First-principles data

With OFR2, we obtain for cubic stannous telluride an elastic stiffness c33 of 139 GPa, an elastic stiffness c44 of 18.0 GPa and an elastic stiffness c66 of 18.0 GPa. Experiment gives it a C44 of 11.72 GPa (298 K). Calculations on α-sodium metathioantimonite with r2SCAN-L yield a formation energy per atom of -0.80 eV per atom. Calculations on monoclinic AlVTe2O8 [P21/c, #14] with rVV10 yield a volume per atom of 13.2 Å3/atom. Experimentally, it has a volume of 13.05 Å³/atom (298 K, diffraction). With r2SCANh, we obtain for H-phase Ti2CS an a-axis lattice constant of 3.192 angstrom and a unit-cell edge length c of 11.196 angstrom. Experiment gives Ti2CS (P63/mmc) a = 3.205, c = 11.19 Å (300 K, powder XRD). Calculations on β-iron monoselenide [P4/nmm, #129] with BEEF-vdW (remark: in its own antiferromagnetic order) yield a net magnetization of 0.00 Bohr magnetons per atom. Calculations on Rb [Im-3m] with revPBE+D3 yield a volume per atom of 89.8 Å3/atom. In the lab, Rb (Im-3m) shows a volume of 88.56 Å³/atom (90 K, diffraction). With r2SCAN, we obtain for CsVO3 [Pbcm] an a-axis lattice constant of 5.458 angstrom, a b of 12.305 angstrom and a unit-cell edge length c of 5.783 angstrom. In experiments on it, a = 5.393, b = 12.249, c = 5.786 Å (diffraction, on the paper's own axes). Calculations on alpha-nickel sulphide with optB88-vdW yield a volume per atom of 13.5 Å3/atom. Experimentally, it has a volume of 13.60 Å³/atom (diffraction).